{"formula": "AgLi8", "sg": "I4/mmm", "xc": "GGA-PBEsol", "mean atomic volume [Å^3/atom]": 18}
{"formula": "C10H8Br2F2N2Pd", "sg": "P-1", "xc": "HSE", "calculated min. direct gap [eV]": 3.815}
{"formula": "Mo3Nb2Se10", "sg": "Cm", "case": "under biaxial strain of -1.2% in the (001) plane", "xc": "GFN1-xTB (tight binding)", "remark": "doubtful: it relaxed to a cell whose proportions differ from the given one's by over 8%", "density of states N(E) averaged over approximately E_F ± 0.4 eV [states/eV per atom]": 0.599, "strain energy per atom [meV per atom]": 2.010, "mean in-plane stress σ_∥ (positive = tensile) [GPa]": -1.565}
{"formula": "tetragonal YSi2", "case": "under biaxial strain of -0.5% in the (110) plane", "xc": "GGA-PBEsol", "density of states N(E) averaged over approximately E_F ± 0.2 eV [states/eV per atom]": 0.413, "strain energy per atom [meV per atom]": 0.555, "mean in-plane stress σ_∥ (positive = tensile) [GPa]": -0.964}
{"formula": "PbSe3", "sg": "P2_1/m", "xc": "r2SCAN+rVV10", "mean atomic volume [Å^3/atom]": 30}
{"formula": "In4CdSb4S", "sg": "R3m", "xc": "r²SCAN", "lattice parameter a [angstrom]": 4.573, "c lattice constant [angstrom]": 55.36, "density ρ [g/cc]": 5.420, "mean NN distance [angstrom]": 2.743}
{"formula": "orthorhombic ZnCu2SiS4", "case": "+0.75% uniaxial strain parallel to [001]", "xc": "DD-r2SCANH", "calculated min. direct gap [eV]": 2.780, "median optical transition energy [eV]": 7.303, "observed": "unstrained ZnCu2SiS4 (wurtz-stannite, Pmn21): smallest direct gap = 3.39 eV (single crystal, E perpendicular to c, extrapolated to 0 K, piezoreflectance)"}
{"formula": "Rb2O", "sg": "Fm-3m", "case": "using the K2O cell parameters", "xc": "LDA", "calculated bandgap [eV]": 2.3}
{"formula": "RhBaSi", "sg": "P2_13", "case": "-3% biaxial strain parallel to (110), zero out-of-plane strain", "xc": "LDA", "density of states N(E) averaged over approximately E_F ± 0.4 eV [states/eV per atom]": 0.699}
{"formula": "NbNaO3", "sg": "P4mm", "case": "shear strain of +3.6% between the [001] and [110] directions", "xc": "GGA-PBEsol", "strain energy per atom [meV per atom]": 2.117, "shear stress [GPa]": 1.915}
{"formula": "PbRb2Se2", "sg": "Ibam", "xc": "HSE", "E_form [eV per atom]": -0.9}
{"formula": "MgPb2SSe2", "sg": "I4mm", "xc": "PET-OMAD-S (machine-learned potential)", "C44 [GPa]": 5.01, "Poisson's ratio (Hill)": 0.338}
{"formula": "AuUCsTe3", "sg": "Cmcm", "case": "under biaxial strain of +2.4% in the (010) plane", "xc": "HSEsol", "maximum spin magnetic moment on a single atom [Bohr magnetons]": 2.063}
{"formula": "BeAs2", "sg": "C2/c", "case": "at 16 GPa", "xc": "PET-OMAD-S (machine-learned potential)", "mean atomic volume [Å^3/atom]": 16}
{"formula": "ferroelectric orthorhombic HfO2", "case": "-1.5% uniaxial strain parallel to [001]", "xc": "r²SCAN", "electron effective mass m* [m0]": 1.83}
{"formula": "Sc4AsTe4", "sg": "I4/m", "xc": "LDA", "density of states N(E) averaged over approximately E_F ± 0.2 eV [states/eV per atom]": 0.418}
{"formula": "Zr2MoCoIr2Si3", "sg": "Amm2", "xc": "MACE-MPA-0 (machine-learned potential)", "compression modulus [GPa]": 212}
{"formula": "Cd2SnFe3", "sg": "P4/mmm", "xc": "LDA", "remark": "doubtful: it relaxed to a cell whose proportions differ from the given one's by over 8%", "C44 [GPa]": 98.56, "maximum spin magnetic moment on a single atom [Bohr magnetons]": 2.406, "magnetocrystalline anisotropy per atom (positive favours an easy axis over an easy plane) [meV per atom]": 0.106, "magnetocrystalline anisotropy energy density (positive for an easy axis) [MJ/m³]": 1.179, "atomic orbital magnetic moment (most magnetic element) [Bohr magnetons]": 0.087}
{"formula": "SiNi3Ge2", "sg": "P3m1", "xc": "PET-OMat-S (machine-learned potential)", "mean atomic volume [Å^3/atom]": 14}
{"formula": "ordered NiSn0.25Si0.75", "sg": "Cmm2", "xc": "r²SCAN", "compression modulus [GPa]": 160}
{"formula": "D022 VNi3", "sg": "I4/mmm", "xc": "N12", "E_form [eV per atom]": -0.2}
{"formula": "ZnPdCo2Sc4", "sg": "R-3m", "case": "antiferromagnetic order between adjacent (0001) planes", "xc": "vdW-DF2", "calculated bandgap [eV]": 0.0}
{"formula": "rock-salt CdTe", "sg": "Fm-3m", "case": "+0.8% uniaxial strain parallel to [001]", "xc": "rMS-RPBEl", "mean atomic volume [Å^3/atom]": 28, "observed": "unstrained CdTe (F-43m): volume = 34.01 Å³/atom (diffraction)"}
{"formula": "ZrICl", "sg": "P-1", "xc": "LDA", "electron effective mass m* [m0]": 0.80}
{"formula": "ordered NaAlSe0.5S1.5", "sg": "C2", "xc": "PET-MAD-S 1.6 (machine-learned potential)", "E_form [eV per atom]": -1.4}
{"formula": "HfLi2K2Se4", "sg": "C2/m", "xc": "GGA-PBEsol", "softest optical mode frequency at q = 0 (negative if unstable) [cm⁻¹]": 57.63}
{"formula": "BiNiPd6", "sg": "P4/mmm", "case": "-1% uniaxial strain parallel to [001]", "xc": "GGA-PBEsol", "mean transverse normal strain [%]": 0.442}
{"formula": "Mo2Au2O7", "sg": "P-1", "case": "using the Ag2Mo2O7 cell parameters", "xc": "GGA-PBEsol", "compression modulus [GPa]": 52}
{"formula": "Sr5Bi2OTe", "sg": "P4/mmm", "xc": "HSE", "mean atomic volume [Å^3/atom]": 33}
{"formula": "ordered Hf0.2Zr0.8SeTe", "sg": "P3m1", "case": "+1.5% uniaxial strain parallel to [1-100]", "xc": "r2SCAN+rVV10", "mean transverse normal strain [%]": -0.308}
{"formula": "SnPbSeTe", "sg": "P4mm", "case": "-3% uniaxial strain parallel to [001]", "xc": "GGA-PBEsol", "mean atomic volume [Å^3/atom]": 29}
{"formula": "Al5Mn2Sc", "sg": "I4/mmm", "case": "under biaxial strain of +1.6% in the (001) plane", "xc": "PET-OMat-S (machine-learned potential)", "mean atomic volume [Å^3/atom]": 16}